Computed values

We ran TASK on CsY5S8 [C2/m] and found that its computed electronic band gap is 3.4 eV. We ran mBEEF on Ru5RhPt2 [P3m1] (ε_[11-20] = +2.25%, uniaxial) and found that its computed electronic band gap is 0.0 eV. When HfFeCd4 [F-43m] is calculated with DFT (PBEsol) (remark: not the ground state; doubtful), the computed electronic band gap is 0.0 eV. Experimentally, NbSe2 (P63/mmc) has a band gap of 0 eV (a metal, no gap). We ran optB88-vdW on NbSe2 (niobium diselenide) [C2/m] and found that its computed electronic band gap is 0.0 eV. As measured, Ga2Se3 (β, Cc) has a band gap of 2.04 eV (77 K, indirect, electroabsorption). When Ga2Se3 (gallium(III) selenide) [P61] is calculated with DFT (PBEsol), the computed electronic band gap is 0.9 eV. In the lab, MnTe (P63/mmc) shows a band gap of 1.3 eV (roughly, an indirect gap, at liquid-helium temperature, on a bulk sample). When MnTe (manganese telluride) [P63/mmc] is calculated with hybrid DFT (HSE06) (remark: not the ground state), the computed electronic band gap is 0.0 eV. When CsRbK2Ca4Sb4 [I4mm] is calculated with DFT (PBEsol), the computed electronic band gap is 1.5 eV. When Sn2HfF8 [C2/m] (+1.5% biaxial strain in the (001) plane) is calculated with GW (G0W0 from HSE06), the computed electronic band gap is 7.0 eV. When BaSrO2 [P-6m2] is calculated with GW (G0W0 from PBE), the computed electronic band gap is 4.0 eV. When Cs2PdHgBr6 [I4/mmm] is calculated with DFT (PBEsol), the computed electronic band gap is 0.6 eV. When TiMn4Al [F-43m] is calculated with SG4, the computed electronic band gap is 0.0 eV. When SrCaSc4O8 [Amm2] (on the lattice of SrCaY4O8) is calculated with hybrid DFT (HSE06), the computed electronic band gap is 4.6 eV. We ran HSE06+D3(BJ) on SnZrSe2Te2 [Cm] (-1.2% biaxial strain in the (100) plane) and found that its computed electronic band gap is 0.0 eV. We ran LC-ωPBE on RbLiHgTe2 [I-4m2] and found that its computed electronic band gap is 5.8 eV. When Au4Li4Ge [I4/mmm] is calculated with DFT (LDA), the computed electronic band gap is 0.0 eV. We ran evGW0@r2SCAN on scheelite-type barium tungstate (ε = -3.6% along [001], all other strain components zero) and found that its computed electronic band gap is 7.5 eV. When K2MoF6 [P-3m1] is calculated with TPSS, the computed electronic band gap is 0.3 eV. We ran HSE06+D3(BJ) on Zr3S4Te2 [P3m1] (under 4.5 GPa pressure) and found that its computed electronic band gap is 0.0 eV. We ran PBEsol0 on Al2CO (aluminum monoxycarbide) [R-3m] and found that its computed electronic band gap is 2.4 eV. When Cu2BiBSe4 [Ama2] is calculated with DFT (r2SCAN), the computed electronic band gap is 0.0 eV. When HfGeSi2O8 [P3] (+1.6% biaxial strain in the (0001) plane) is calculated with vdW-DF, the computed electronic band gap is 4.6 eV. We ran WC on Au2InGaTe4 [I-42m] and found that its computed electronic band gap is 0.0 eV. We ran hybrid DFT (HSE06) on AgPtB [P-3m1] (-3% uniaxial strain along [11-20], other dimensions held) and found that its computed electronic band gap is 0.0 eV. We ran DFT (r2SCAN) on Mg2Hf2Zr [I4/mmm] and found that its computed electronic band gap is 0.0 eV.